HSE12 predicts that MnRhCoSi (F-43m) has a density of states within about 0.2 eV of the Fermi energy of 0.216 states/eV per atom, a spin polarization near the Fermi level of 47.25 % and a highest spin magnetic moment among all atomic sites of 3.859 Bohr magnetons. r2SCAN meta-GGA gives Sc2CuIn3 (P3m1) a density of states within about 0.2 eV of the Fermi energy of 0.219 states/eV per atom, an isotropic shear modulus μ (Hill approximation) of 44.15 GPa, an isotropic Young's modulus in the Voigt–Reuss–Hill (VRH) scheme of 110.6 GPa, a C$_{11}$ of 143.4 GPa, a C$_{12}$ of 66.22 GPa and a C$_{13}$ of 39.55 GPa. DFT (PBEsol) gives NbWB$_{2}$ (No. 2) (remark: doubtful: it relaxed to a cell whose proportions differ from the given one's by over 8%) a V/N of 10.7 Å3/atom. MACE-MPA-0 (machine-learned potential) gives Mg$_{6}$GeO$_{8}$ (No. 225) (+1.6% biaxial strain in the (001) plane) a V/N of 10.4 Å3/atom. TPSS gives MgNb$_{2}$B$_{6}$ (No. 191) a formation enthalpy of -0.59 eV/atom. r2SCAN meta-GGA gives LiIrSi$_{2}$O$_{6}$ (No. 146) an average electron effective mass of 2.04 mₑ. HSE06 hybrid DFT gives ordered Rb$_{0.5}$K$_{0.5}$AgCl$_{3}$ (No. 2) (at 4 GPa) a computed VBM–CBM gap of 0.00 eV. DFT (PBEsol) gives TiNb2Si2 (P4/mbm) (-0.75% biaxial strain in the (001) plane) a density of states within about 0.2 eV of the Fermi energy of 0.280 states/eV per atom, a strain-induced change in total energy of 2.043 meV/atom and an average in-plane stress (tensile positive) of -2.938 GPa. DFT (PBEsol) predicts that TiMoPt$_{4}$Ag$_{2}$ (No. 115) has a density of states within about 0.2 eV of the Fermi energy of 0.940 states/eV per atom, a spin polarization near the Fermi level of 33.30 % and a highest spin magnetic moment among all atomic sites of 1.783 Bohr magnetons. DFT (PBEsol) gives CsMnOsO$_{6}$ (No. 162) a V/N of 16.2 Å3/atom. HISS+SOC gives ordered Ba$_{0.5}$Sr$_{0.5}$CoRh$_{2}$In$_{4}$ (No. 10) a computed VBM–CBM gap of 0.00 eV. DFT-LDA predicts that IrRhCoCu (No. 156) has a formation enthalpy of 0.08 eV/atom. HSE06 hybrid DFT predicts that GdH$_{3}$ (No. 194) (-2% biaxial strain in the (0001) plane) has a computed VBM–CBM gap of 0.00 eV. Experiment gives GdH3 (P-3c1) an optical gap of 2.55 eV (at an unstated temperature, by optical transmission, on a film). DFT (PBEsol) gives GeMg$_{4}$O$_{5}$ (No. 139) (remark: doubtful) a reflectivity R(λ = 589 nm) of 15.99 %. DFT (PBEsol) predicts that AuPd$_{2}$CoSn$_{2}$ (No. 156) has a bulk modulus K of 158 GPa. PET-MAD-S 1.6 (machine-learned potential) gives Ag12Sn3Au (Fmm2) a V/N of 18.5 Å3/atom.